* orthorhombic Pb2HfSnO6 (space group Pmm2, No. 25): HSE06@PBE calculated E_gap 3.9 eV
* trigonal NbPBr (space group P3m1, No. 156): PBE+D3(BJ) E_f -0.5 eV per atom
* hexagonal Mg4AsCl5 (space group P-62m, No. 189): PBEsol (remark: doubtful) hole effective mass (harmonic mean over directions) 3.485 m0
* AsSbSTe2, 2D form, strained +2% along both in-plane axes: PBE ionization energy 5.1 eV
* rhombohedral Zr3TiZn8 (space group R3m, No. 160), uniaxially strained by +1.5% along [0001]: CHGNet 0.3.0 (machine-learned potential) cell volume per atom 17 Å3/atom
* rhombohedral Zr2Nb2MoC5 (space group R-3m, No. 166): revPBE average DOS within approximately ±0.2 eV of the Fermi level 0.335 states/eV per atom
* tetragonal ZrTi3O8 (space group P-4m2, No. 115), uniaxially strained by +1.5% along [110], zero transverse strain: rigid-ion Morse (force field) ΔE vs. the undeformed cell 2.680 meV/atom, applied uniaxial stress (σ > 0 for tension) 4.603 GPa
* antifluorite Mg2Sn (space group Fm-3m): PBE density 3.531 g/cm^3, avg. NN distance r_NN 2.945 angstrom, unit cell dimension a 6.802 angstrom, avg. NN distance at the Sn site (8 neighbors) 2.945 angstrom [experiment: density = 3.53 g/cm³ (antifluorite), a = 6.77 Å (fluorite type)]
* orthorhombic HfZrTi2N4 (space group Pmmm, No. 47), +1.6% (010) biaxial strain, out-of-plane dimension fixed: MACE-MPA-0 (machine-learned potential) ΔE vs. the undeformed cell 10.63 meV/atom, mean in-plane stress σ_∥ (positive = tensile) 9.341 GPa
* rhombohedral SnGe2N4 (space group R3m, No. 160), shear strain of +1.2% between the [1-100] and [11-20] directions: PET-OMAD-S (machine-learned potential) ΔE vs. the undeformed cell 0.718 meV/atom, τ 1.740 GPa
* cubic Ba2PbSnO6 (space group Fm-3m, No. 225): PBE K_0 113 GPa
* face-centered cubic Ta: SCAN cell volume per atom 18 Å3/atom [experiment: Ta (P-421m): volume = 18.44 Å³/atom (295 K, diffraction)]